First-principles data

| formula | space group | functional | volume [Å³/atom] | lab value |
|---|---|---|---|---|
| Hf2Ta2Ni4ZnSn3 | P-42m | r²SCAN | 17.6 | - |
| orthorhombic CsPbCl3 | Pnma | r2SCAN+rVV10 | 34.6 | CsPbCl3 (Pm-3m): volume = 35.22 Å³/atom (diffraction) |
| LiAlAs4 | F222 | r2SCAN+rVV10 | 21.9 | - |
| Mo13C10 | Imm2 | GGA-PBEsol | 10.9 | - |
| AlPaBr4Cl4 | I-4 | r²SCAN | 32.5 | - |
| B15PN16 | C2 | HSE06+D3 | 9.0 | - |
| LiRh3Ga2 | P-6m2 | r²SCAN | 13.6 | - |
| Tl2InTi15O12Te6 | P4/mmm | r²SCAN | 17.2 | - |
| Pd4B | P4_122 | r²SCAN | 13.6 | - |
| CaTa2O6 | P4_2/mnm | r²SCAN | 12.6 | CaTa2O6 (Pnma): volume = 12.41 Å³/atom (diffraction) |
| Sc2Mo3O12 | P2/c | r²SCAN | 12.1 | - |
| Ta(SeO3)F3 | R-3 | r2SCAN+rVV10 | 14.1 | - |
| BaBeO2 | Fmmm | r²SCAN | 16.0 | - |
| Ca3B2P4 | C2/c | r²SCAN | 18.6 | - |
| CuSCN | P63mc | r²SCAN | 17.0 | CuSCN (Pbca): volume = 16.53 Å³/atom (diffraction) |
| IrGe | Pnma | GGA-PBEsol | 15.4 | volume = 15.37 Å³/atom (diffraction) |
| Sr4Bi2Te | I-42d | r2SCANh | 36.9 | - |
| SrTiSiO5 | P2_12_12_1 | HSE | 13.2 | - |
| Pr2ZrIr | P4/nmm | r²SCAN | 28.2 | - |
| Li4HgCdSn2S8 | P1 | r2SCAN+rVV10 | 23.1 | - |
| RuBe2H6 | R-3 | r2SCANh | 7.7 | - |
| KPt2 | P6/mmm | r2SCAN+rVV10 | 25.8 | - |
| Ca27HgC27Se8 | P-6m2 | B3LYP | 19.6 | - |
| Ti2CuAuSi2 | Pmn2_1 | r²SCAN | 14.7 | - |